First-principles data

According to DFT-r2SCAN, MoRe₇Al₄ [#99] has a volume of 14.4 Å³/atom. At the DFT-r2SCAN level, CaCuGe3 [Pm-3n] shows a volume of 19.1 Å³/atom. According to r2SCAN+U, CuBe₄AlO₆ [#166] has a volume of 7.8 Å³/atom. According to DFT-r2SCAN, W₃Mo [#63] has a volume of 15.8 Å³/atom. According to DFT-r2SCAN, CaMg5N4 [P63/mmc] has a volume of 13.7 Å³/atom. According to DFT-r2SCAN, Zn2AuInS4 [R-3m] has a volume of 21.6 Å³/atom. As measured, Na2O2 (P-62m) has a volume of 12.48 Å³/atom (diffraction). At the r2SCAN+rVV10 level, Na₂O₂ [#189] shows a volume of 12.0 Å³/atom. At the DFT-r2SCAN level, Sc₅Th₂Zr₃C₄N₆ [#8] shows a volume of 13.5 Å³/atom. At the r2SCAN+rVV10 level, NaSn₂O₃(OH)₃ [#8] shows a volume of 10.6 Å³/atom. At the r2SCAN+U level, FeAl(PO₄)₂ [#5] shows a volume of 15.1 Å³/atom. At the DFT-r2SCAN level, Fe₂TcIn [#139] shows a volume of 15.0 Å³/atom. At the r2SCAN+rVV10 level, SnGeTe₂ [#11] shows a volume of 30.4 Å³/atom. According to DFT-r2SCAN, Zr6C2N [C2/m] has a volume of 16.9 Å³/atom. According to DFT-r2SCAN, Rh2Ir2Si3As [P21/c] has a volume of 14.6 Å³/atom. At the DFT-r2SCAN level, Sc₂Ti₅Al₁₃ [#123] shows a volume of 16.4 Å³/atom. At the DFT-r2SCAN level, Ti₇O₆N₃ [#162] shows a volume of 10.2 Å³/atom.